Computed values

crystal & symmetry & functional & cell volume per atom [Å³/atom] & experiment \\
\hline
BaI2 & Pnma & PET-OMAD-S (machine-learned potential) & 40.5 & volume = 42.18 Å³/atom (diffraction) \\
In4 S1 Se2 Te1 & Cm, no. 8 & PET-OMAD-S+D3(BJ) (machine-learned potential) & 28.0 & - \\
4H-germanium & P63/mmc, no. 194 & MACE-MPA-0 (machine-learned potential) & 23.5 & Ge (Fd-3m): volume = 22.64 Å³/atom (298 K, diffraction) \\
B2 In1 N3 & Cm, no. 8 & PET-MAD-S 1.6 (machine-learned potential) & 10.7 & - \\